DFT results

* Cs2Ag3CeF12 in C2: hybrid DFT (HSE06) calculated band gap 2.57 eV
* C14H13BrO3 in No. 2: r2SCAN+rVV10 electrons per atom (filled shells, Br 4p) 4.9, band centre from the valence band top (filled shells, Br 4p) -2.02 eV
* F11NpPu2 in No. 72: r2SCAN+U mean Bader charge (Np) 2.91 e, mean Bader charge (Pu) 2.65 e, mean Bader charge (F) -0.75 e
* B2Co3Ti in No. 191: DFT (r2SCAN) interband ε2 (3 eV) 15, interband ε2 (5 eV) 6.7
* C21H15N3O in No. 2: r2SCAN+rVV10 mean Bader charge (C) 0.20 e, mean Bader charge (H) 0.07 e, mean Bader charge (O) -1.16 e, mean Bader charge (N) -1.31 e
* Cu4Mn in No. 87: DFT (r2SCAN) states at the Fermi level per eV per atom of its element (Mn 3d) 0.38, states at the Fermi level per eV per atom of its element (Cu 3d) 0.078
* Ge2Nb in No. 139: DFT (r2SCAN) colour CIELAB (L*) 78, colour CIELAB (a*) 0.00, colour CIELAB (b*) -3, colour CIELAB (C*) 3
* NbTaW2 in No. 216: DFT (r2SCAN) interband ε2 (0.5 eV) 45, interband ε2 (0.75 eV) 33, interband ε2 (1 eV) 15, interband ε2 (1.25 eV) 18, interband ε2 (1.5 eV) 22, interband ε2 (2 eV) 21
* Pt4ScTa in No. 12: DFT (r2SCAN) reflectance (450 nm) 49 %, reflectance (550 nm) 49 %, reflectance (633 nm) 47 %, reflectance (650 nm) 47 %
* GaSe6Sn4 in No. 9: r2SCAN+rVV10 states at the Fermi level 0.14 per eV per atom
* AcMgO6Pu in No. 149: r2SCAN+U volume 15.0 Å³/atom
* MgFe2O4 in C2/m: r2SCAN+U volume 10.5 Å³/atom [experimental value: MgFe2O4 (P4122): volume = 9.98 Å³/atom (diffraction)]
* InPt9Zr2 in No. 123: DFT (r2SCAN) absorption of a small sphere in water (400 to 700 nm) 8.3 μm²/μm³, absorption of a small sphere in water (700 to 1350 nm) 2.3 μm²/μm³
* ErK3Pr2Te6 in No. 12: r2SCAN+rVV10 hole mass (along a) 0.40 m_e, hole mass (along b) 0.40 m_e, hole mass (normal to the ab plane) 2.1 m_e
* La2Pt3RhSn4 in No. 115: DFT (r2SCAN) nearest neighbours (Pt–Sn) 2.62 Å, nearest neighbours (Rh–Sn) 2.65 Å, nearest neighbours (La–Rh) 3.49 Å
* AuCr2Te4 in No. 227, 197Au Mössbauer spectrum: r2SCAN+rVV10 quadrupole splitting (Au) 0.00 mm/s
* NH4HCO3 in Pccn: r2SCAN+rVV10 energy above hull 0.0 meV/atom, cohesive energy 4.24 eV/atom, density 1.64 g/cm³ [experimental value: density = 1.57 g/cm³ (teschemacherite, single crystal)]
* BaGePbS4 in No. 11: r2SCAN+rVV10 distance to the next valence band 0.00 eV
* Tl2FeBr2F2 in C2/m: r2SCAN+U+rVV10 magnetic moment 0.00 μB/atom
* LaRh2Si in Cmcm: DFT (r2SCAN) permittivity at 633 nm (ε1) 3.1, permittivity at 633 nm (ε2) 20
* Sr6Sb2N in P21/c: r2SCAN+rVV10 mean Bader basin volume (Sr) 23.1 Å³, mean Bader basin volume (Sb) 60.0 Å³, mean Bader basin volume (N) 20.1 Å³
* Li3Bi2PuSe6 in C2/m: r2SCAN shifted to the HSE06 gap calculated onset above band gap 0.79 eV, onset of direct absorption at 10 per μm 3.46 eV, direct absorption at 589 nm 0.00 per μm, efficiency of an ideal solar cell 0.5 μm thick by direct absorption 7.8 %
* CaCo3 in No. 166: DFT (r2SCAN) mean Bader basin volume (Ca) 12.5 Å³, mean Bader basin volume (Co) 15.6 Å³
* RaCm2F8 in No. 12: DFT (r2SCAN) hole mass (at 3° from a) 12 m_e
* GeNi2S3 in No. 9: DFT (r2SCAN) states at the Fermi level per eV per atom of its element (Ni 3d) 1.17, states at the Fermi level per eV per atom of its element (Ge 4s) 0.042, states at the Fermi level per eV per atom of its element (Ge 4p) 0.11, states at the Fermi level per eV per atom of its element (S 3p) 0.32
* Cs2I5OPa in No. 107: r2SCAN+rVV10 field gradient Vzz (Cs) 1.48 ×10²¹ V/m², field gradient's asymmetry (Cs) 0.01, quadrupole coupling size (Cs) 0.123 MHz, highest NQR line (Cs) 0.026 MHz, field gradient Vzz (Pa) 2.93 ×10²¹ V/m², field gradient's asymmetry (Pa) 0.00
* In3Mg3NiPd2 in No. 189: DFT (r2SCAN) mean Bader charge (Mg) 1.57 e, mean Bader charge (Ni) -0.89 e, mean Bader charge (Pd) -1.62 e, mean Bader charge (In) -0.20 e
* BiCrF8Na2 in No. 65: r2SCAN+U nearest neighbours (Cr–F) 1.88 Å, nearest neighbours (Bi–F) 2.20 Å, nearest neighbours (Na–F) 2.27 Å
* Ba2NiP in No. 160: r2SCAN+rVV10 electrons per atom (filled shells, Ba 5p) 6.0, band centre from the Fermi level (filled shells, Ba 5p) -14.09 eV, electrons per atom (filled shells, Ni 3d) 9.0, band centre from the Fermi level (filled shells, Ni 3d) -1.65 eV, electrons per atom (filled shells, P 3p) 4.6, band centre from the Fermi level (filled shells, P 3p) -3.20 eV
* NH4Ti(C2O4)2·2H2O in P6422: r2SCAN+U+rVV10 bulk over shear modulus 3.82, longitudinal sound speed 5.95 km/s, transverse sound speed 2.62 km/s, mean sound speed 2.96 km/s, Debye temperature 405 K, minimum lattice thermal conductivity 1.3 W/(m K)
* As2BaPdTi in No. 119: DFT (r2SCAN) field gradient Vzz (Ba) -5.92 ×10²¹ V/m², field gradient's asymmetry (Ba) 0.00, quadrupole coupling size (Ba) 33.8 MHz, highest NQR line (Ba) 16.9 MHz, field gradient Vzz (Ti) 3.27 ×10²¹ V/m², field gradient's asymmetry (Ti) 0.00
* SrMnOS in Pnma: DFT (r2SCAN) field gradient Vzz (S) -2.92 ×10²¹ V/m², field gradient's asymmetry (S) 0.78, quadrupole coupling size (S) 4.90 MHz, highest NQR line (S) 2.69 MHz